Simulation summary

strontium ruthenium niobium oxide Sr₂RuNbO₆ (space group C2/m, no. 12), +1.6% isotropic strain within the (001) plane by DFT (PBEsol) -> average DOS within approximately ±0.2 eV of the Fermi level 0.335 states/eV per atom, near-EF spin polarization -72.67 %, maximum local spin moment 0.749 Bohr magnetons, strain energy Es 4.656 meV atom⁻¹, average of the two in-plane principal stresses (tension taken as positive) 3.978 GPa
Pb₂Zn₂TeSe₃ (space group Fmm2, no. 42) by DFT (LDA) -> electron effective mass 0.27 m0
hafnium nitride (HfN) (space group P6₃/mmc, no. 194), P63/mmc symmetry prior to optimization by DFT (PBEsol) -> V/N 11.3 Å³/atom; vs expt.: HfN (Fm-3m): volume 11.53 Å³/atom (diffraction)
silicon tetrafluoride (SiF₄) (space group I4/mmm, no. 139), pressure: 2 GPa by RPBE+D3 -> harmonic mean of the directional hole effective masses 2.227 m0
SiGeO₄ (space group Cmmm, no. 65) by DFT (PBE) -> lowest zone-centre optic mode frequency (negative when imaginary) 184.8 cm⁻¹, mean electronic dielectric constant ε∞ 3.941, directionally averaged long-wavelength refractive index 1.985
aluminum niobate (AlNbO₄) (space group P2₁, no. 4) by DFT (PBE) (remark: doubtful) -> harmonic mean of the directional hole effective masses 2.392 m0
NaLaScNbO6 (space group C2/m), +1% uniaxial strain along [100] by DFT (PBEsol) -> V/N 12.7 Å³/atom
Bi₄PO₄Cl (space group C2/m, no. 12) by revPBE -> calculated minimum direct energy gap 0.522 eV